Calculations on AuPF6 in Fm-3m with SevenNet-l3i5 (machine-learned potential) yield an energy of formation of -2.0 eV per atom.

With r2SCAN, we obtain for CaZrN$_{2}$ in I4$_{1}$/amd, tetragonal an energy of formation of -1.7 eV per atom.

Calculations on Po$_{3}$Sb$_{2}$ in R$\bar{3}$m, rhombohedral with r2SCAN+D3(BJ) yield an energy of formation of 0.0 eV per atom.

Calculations on TaMo$_{2}$O$_{8}$ in C2/m, monoclinic with LDA (remark: doubtful: it includes the strain energy of another functional's geometry) yield an energy of formation of -2.5 eV per atom.

Calculations on MnCoGe in P$\bar{6}$2m, hexagonal with PET-OMat-S (machine-learned potential) yield an energy of formation of -0.2 eV per atom.

With WC, we obtain for Ca$_{2}$RuIrO$_{6}$ in C2/m, monoclinic (remark: doubtful: it includes the strain energy of another functional's geometry) an energy of formation of -1.8 eV per atom.

Calculations on AgZn$_{2}$GaTe$_{4}$ in I$\bar{4}$2m, tetragonal with PBEsol yield an energy of formation of -0.3 eV per atom.

Calculations on hexagonal ZnIn2S4 in P-3m1 with PET-OMat-S+D3(BJ) (machine-learned potential) yield an energy of formation of -0.7 eV per atom.

With PBEsol, we obtain for CdZn$_{3}$Se$_{2}$Te$_{2}$ in R3m, rhombohedral an energy of formation of -0.5 eV per atom.

Calculations on LuV$_{2}$ in P6/mmm, hexagonal with LDA yield an energy of formation of 0.4 eV per atom.

With PBEsol, we obtain for Al3NiRu in P3m1 an energy of formation of -0.5 eV per atom.

Calculations on BiSeI in P21/m with r2SCAN+D3(BJ) yield an energy of formation of -0.6 eV per atom. In experiments on BiSeI (Pnma), the formation enthalpy is -103 kJ/mol (at 298 K, by electromotive force measurements).

Calculations on CuGe$_{2}$P$_{3}$ in Cc, monoclinic with PBEsol yield an energy of formation of -0.1 eV per atom.

With PBEsol, we obtain for BaZnBiSb in I4/mmm, tetragonal an energy of formation of -0.6 eV per atom.

With rVV10, we obtain for Si6H16O4P2 in P-1 an energy of formation of -0.5 eV per atom.

With SevenNet-0 (machine-learned potential), we obtain for Ba2InSnP in P21/m an energy of formation of -0.8 eV per atom.